DFT results

With PW91, we obtain for NbO6Pb2Ti (#123) (-1.5% uniaxial strain along [110]) a volume of 13.1 Å³/atom. Calculations on hafnium ditelluride (#164) with PBEsol yield an E_f of -0.81 eV/atom. With RPBE, we obtain for Ni3PbS2Sn (#166) (+1.2% biaxial strain in the (0001) plane) a volume of 18.5 Å³/atom. With PBE, we obtain for Ni2P (P-62m) (-1.2% uniaxial strain along [0001]) a theoretical band gap Eg of 0.00 eV. As measured, unstrained Ni2P (P-62m) has a band gap of 0 eV (metallic, no gap). Calculations on CPb2SeTe5 (#156) with rev-vdW-DF2 yield an E_f of 0.37 eV/atom. With PBE, we obtain for cubic titania (#225) a volume of 9.4 Å³/atom. In the lab, TiO2 (P42/mnm) shows a volume of 10.41 Å³/atom (diffraction). Calculations on Al3AsNP (#156) (+1% biaxial strain in the (0001) plane) with PBE yield a volume of 18.3 Å³/atom. With MACE-MPA-0 (machine-learned potential), we obtain for Ca3BiPO7 (I4mm) a volume of 14.5 Å³/atom. With SCAN, we obtain for aluminum antimonide a volume of 29.4 Å³/atom. Experimentally, it has a volume of 28.86 Å³/atom (diffraction). Calculations on Ge2Mo3Ni3Si (#174) with LAK (remark: doubtful: it includes the strain energy of another functional's geometry) yield an E_f of -0.18 eV/atom. With HSE06@PBE, we obtain for GeHfN8Si4 (#6) (-2.4% biaxial strain in the (001) plane) a theoretical band gap Eg of 3.92 eV. With HSE06, we obtain for a 2D slab of antimony(III) telluride an EA of 4.02 eV. With PBE, we obtain for epsilon-iron monosilicide (#198) (+2% biaxial strain in the (111) plane, other dimensions held) (remark: doubtful: the gap is so narrow that the bands may be crossed or inverted) a theoretical band gap Eg of 0.14 eV. Experiment gives unstrained FeSi (B20, P213) a band gap of 0.06 eV (approximate value). With r²SCAN, we obtain for a 2D slab of BiSbSe3 (remark: doubtful) a hole effective mass (harmonic mean over directions) of 1.089 mₑ. Calculations on MgZnO2 (I-42d) (-0.5% biaxial strain in the (100) plane) with PBEsol yield a unit cell dimension c of 9.146 Å, a density of 4.272 g/cm³, a mean NN distance of 1.970 Å, a shortest Zn–X distance (X in the first shell) of 1.979 Å, a longest center-to-vertex distance in the Zn coordination polyhedron of 1.980 Å and a (100) out-of-plane strain of 0.767 %. Calculations on MoSeTe (#160) (+6.75% shear strain between [1-100] and [11-20]) with WC yield a theoretical lowest direct band-gap energy E_dir of 1.191 eV. With PW91, we obtain for a 2D slab of gallium(II) selenide (+1% uniaxial strain along a shortest lattice vector) an energy difference ΔE with respect to the unstrained lattice of 0.527 meV/atom and a σ2D (uniaxial, tensile positive) of 0.641 N/m. With r²SCAN, we obtain for iron (#217) a volume of 12.1 Å³/atom. In the lab, Fe (Im-3m) shows a volume of 11.78 Å³/atom (298 K, diffraction). Calculations on GaIn3N4 (#156) (+1.2% biaxial strain in the (10-10) plane) with CHGNet 0.3.0 (machine-learned potential) yield an energy difference ΔE with respect to the unstrained lattice of 2.062 meV/atom and a mean in-plane normal stress in the tension-positive convention of 1.844 GPa. With r²SCAN, we obtain for Co6NbTa (#187) a mean density of states in a window of roughly ±0.2 eV centred on EF of 0.839 states/eV per atom. Calculations on Cd2HgS2Se (#156) with PET-OMAD-S (machine-learned potential) yield an elastic stiffness constant C44 of 11.66 GPa, a Poisson's ratio (Voigt–Reuss–Hill average) of 0.383, a polycrystalline P-wave velocity of 3.519 km/s, a polycrystalline transverse sound velocity of 1.533 km/s and a Debye temperature (elastic) of 173.9 K. With PBE, we obtain for HfNb2V3N6 (P3m1) (+2% uniaxial strain along [11-20]) a mean density of states in a window of roughly ±0.4 eV centred on EF of 0.411 states/eV per atom, an energy difference ΔE with respect to the unstrained lattice of 5.332 meV/atom and a uniaxial stress (+ tensile, − compressive) of 8.915 GPa. With PBE, we obtain for PtCu (P4/mmm) (at 9 GPa) (remark: without LO-TO splitting) a highest phonon wavenumber at q = 0 (without LO–TO splitting) of 249 cm-1. With LDA, we obtain for AlBiFe2O6 (#146) (remark: doubtful: the gap is so narrow that the bands may be inverted) a conduction-band effective mass of 1.57 mₑ. Calculations on MoSe4Ta (#187) (-2.25% biaxial strain in the (0001) plane, other dimensions held) with PBE+D3(BJ) yield a mean density of states in a window of roughly ±0.2 eV centred on EF of 0.449 states/eV per atom, an energy difference ΔE with respect to the unstrained lattice of 15.22 meV/atom and a mean in-plane normal stress in the tension-positive convention of -5.340 GPa. With PBEsol, we obtain for rock salt calcium telluride (#225) a hole effective mass (harmonic mean over directions) of 0.318 mₑ. Calculations on rock salt ytterbium monoselenide (#225) with PBEsol (remark: doubtful) yield a volume of 24.3 Å³/atom. In experiments on YbSe (Fm-3m), the volume is 26.09 Å³/atom (diffraction). With PBEsol, we obtain for HfO5W (#8) (-0.5% biaxial strain in the (100) plane) a lattice parameter a of 13.27 Å, a length of lattice vector b of 3.816 Å, a unit cell dimension c of 3.884 Å, a density of 7.473 g/cm³, a mean NN distance of 1.890 Å and a shortest W–X distance (X in the first shell) of 1.783 Å. Calculations on Ga2SeTe (#160) (-0.5% biaxial strain in the (0001) plane) with PBE+D3(BJ) yield a volume of 27.0 Å³/atom. With PBE, we obtain for GaN4ScY2 (#166) an E_f of -1.24 eV/atom. With r2SCAN+D3(BJ), we obtain for NaCl-type strontia a shear modulus (VRH average) of 61.49 GPa, a Hill-averaged Young's modulus of 152.1 GPa, an elastic stiffness constant C11 of 194.2 GPa, an elastic stiffness constant C12 of 47.56 GPa and an elastic stiffness constant C44 of 54.65 GPa. Experiment gives it a shear modulus of 59 GPa (cubic, 293 K, polycrystal average from single-crystal data), a Young's modulus of 143 GPa (cubic, polycrystal, 293 K, isotropic average from single-crystal data), a C11 of 160.1 GPa (cubic, single crystal, 300 K), a C12 of 46 GPa (rocksalt) and a C44 of 56 GPa. With PBE, we obtain for Cd2RhW (#225) (on the lattice of MnRhCd2) a mean NN distance of 2.816 Å and a ⟨d⟩ from the W site to its 8 NNs of 2.816 Å.